Benchmark for NH4FeBP2O8(OH) (P21/c)

Density. Calculations give 2.6 g/cm³ with r²SCAN+U. Experiment gives 2.618 g/cm³ (monoclinic, calculated from X-ray cell) and 2.628 g/cm³ (monoclinic, calculated from X-ray cell).

Volume. Calculations give 9.79 Å³/atom with r²SCAN+U. Experiment gives 9.70 Å³/atom (293 K, diffraction).